DFT results

compound & space group & system & functional & remark & result & experiment \\
\hline
RbCuC2 & P4/mmm & - & SG4 & without LO-TO splitting & highest Γ-point phonon frequency 1961 cm-1 & RbCuC2 (P42/mmc): highest zone-centre phonon 1949 cm⁻¹ (powder, FT-Raman) \\
monoclinic La4S2TeSeH4 & C2/m & - & PET-OMat-S (machine-learned potential) & - & isotropic aggregate VS 2.698 km s⁻¹; Debye temperature derived from elastic moduli 330.1 K & - \\
tetragonal W-Ir-Ga compound WIr2Ga & P4/mmm & - & WC & doubtful: it includes the strain energy of another functional's geometry & formation energy -0.38 eV atom⁻¹ & - \\
monoclinic ordered MoGe0.5Si1.5 & Cm & - & DFT (r2SCAN) & - & average distance from the Mo site to its 10 nearest neighbors 2.634 Å & - \\
rhombohedral Ti-Ru-Bi compound Ti2Ru3Bi2 & R3m & - & DFT (r2SCAN) & - & lowest zone-centre optic mode frequency (negative when imaginary) 87.88 cm-1 & - \\
cubic BaTiO3 & Pm-3m & - & hybrid DFT (HSE06) & - & calculated bandgap 3.25 eV & band gap 3.41 eV (thermal gap from high-temperature equilibrium conductivity (above 600 C), conductivity minimum vs PO2) \\
tetragonal Cu-Ag-Zn compound Cu2AgZn & P4mm & - & WC & - & density of states N(E) averaged over approximately EF ± 0.2 eV 0.293 states/eV per atom; mean Fermi speed 10.50 10⁵ m/s & - \\
orthorhombic Ag2AsS3 & Imm2 & -3% (100) biaxial strain & PET-OMat-S (machine-learned potential) & - & atomic volume 22.3 Å³ per atom & - \\
trigonal AlBNP & P3m1 & -0.75% (0001) biaxial strain & hybrid DFT (HSE06) & - & calculated bandgap 2.02 eV & - \\
NiPt5Fe2 & I4/mmm & -1.2% biaxial strain in the (001) plane & PBEsol+DMFT & - & largest paramagnetic-state d-shell local moment at long times 2.846 Bohr magnetons; maximum equal-time d-shell moment 2.999 Bohr magnetons & - \\
Pt2Si & I4/mmm & +2.4% biaxial strain in the (100) plane & BLYP & - & atomic volume 17.0 Å³ per atom & unstrained Pt2Si (I4/mmm): volume 15.49 Å³/atom (diffraction) \\
chalcopyrite copper indium disulfide & - & - & DFT (PBEsol) & - & atomic volume 20.8 Å³ per atom & volume 21.20 Å³/atom (diffraction) \\
cubic Fe-In compound FeIn & Pm-3m & - & hybrid DFT (HSE06) & without LO-TO splitting & highest Γ-point phonon frequency 169 cm-1 & - \\
BaCuAs & P-6m2 & on the lattice of BaCuP & DFT (PBEsol) & - & density of states N(E) averaged over approximately EF ± 0.2 eV 0.367 states/eV per atom; mean Fermi speed 2.175 10⁵ m/s & - \\
monoclinic ordered In2Se0.5S2.5 & Cm & - & optB88-vdW & - & calculated bandgap 0.90 eV & - \\
cubic titanium gallium silicide Ti6GaSi & Pm-3 & - & HISS & - & calculated bandgap 0.00 eV & - \\
monoclinic ordered Ta0.5Nb0.5PtS3Se & Cm & -4.5% (001) biaxial strain & r²SCAN+D3(BJ) & - & calculated bandgap 0.00 eV & - \\
rhombohedral Ti-Ni-Al compound Ti2NiAl3 & R-3m & - & DFT (r2SCAN) & - & atomic volume 14.7 Å³ per atom & - \\
cubic Mg-Cu-In compound MgCuIn & F-43m & - & PET-OMat-S (machine-learned potential) & - & atomic volume 20.5 Å³ per atom & - \\
Rh4Sn7Pb & P-43m & - & r²SCAN-L & - & atomic volume 22.1 Å³ per atom & - \\
Na4H2O2BrCl & Pm & - & r²SCAN+D4 & - & direction-averaged optical dielectric constant 2.459; n∞ (orientational average) 1.568 & - \\
tetragonal ordered LuSi0.25Ge0.75S & I-42m & - & DFT (r2SCAN) & - & density of states N(E) averaged over approximately EF ± 0.4 eV 0.259 states/eV per atom; highest zone-center phonon frequency of the computed cell 319.8 cm-1; ΔH_mix relative to LuGeS (P4/nmm) and LuSiS (P4/nmm) 2.883 meV atom⁻¹ & - \\
beta-cristobalite silicon(IV) oxide & I-42d & +4.5% (100) biaxial strain & DFT (PBEsol) & - & calculated minimum direct energy gap 5.390 eV & unstrained SiO2 (P42/mnm): optical gap 8.75 eV (single crystal, 290 K, optical absorption threshold) \\
In2Ga3BP6 & Pmm2 & on the lattice of In2Ga3BAs6 & DFT (r2SCAN) & - & average nearest-neighbor distance 2.434 Å; average distance from the P site to its 4 nearest neighbors 2.464 Å & - \\
half-Heusler NbIrGe & F-43m & -3% [111] uniaxial strain & PET-OMat-S (machine-learned potential) & - & energy relative to the unstrained structure 11.68 meV atom⁻¹; uniaxial stress (tension positive) -6.916 GPa & - \\
rhombohedral Ge3Sb2Se2Te4 & R3m & - & rVV10 & - & lowest zone-centre optic mode frequency (negative when imaginary) 25.66 cm-1 & - \\
GaAl4N5 & I4/m & - & DFT (PBEsol) & - & atomic volume 8.5 Å³ per atom & - \\
rhombohedral magnesium carbodiimide & R-3m & - & PET-OMAD-S (machine-learned potential) & - & single-crystal elastic constant C11 145.9 GPa; single-crystal elastic constant C12 47.12 GPa; single-crystal elastic constant C13 63.03 GPa; single-crystal elastic constant C33 369.4 GPa; single-crystal elastic constant C44 -2.93 GPa & - \\
monoclinic Nb-Au compound Nb4Au & C2/m & - & hybrid DFT (HSE06) & - & density of states N(E) averaged over approximately EF ± 0.2 eV 0.711 states/eV per atom & - \\
monoclinic ordered WTe1.25Se0.75 & Cm & - & EV93 & doubtful & hole effective mass (harmonic mean over directions) 1.276 m0 & - \\
thortveitite-type indium pyrosilicate & - & - & RS-DDH & - & calculated bandgap 5.85 eV & - \\
Pb4SSe2Te & R3m & at 3 GPa & PET-OMAD-S (machine-learned potential) & - & atomic volume 27.3 Å³ per atom & - \\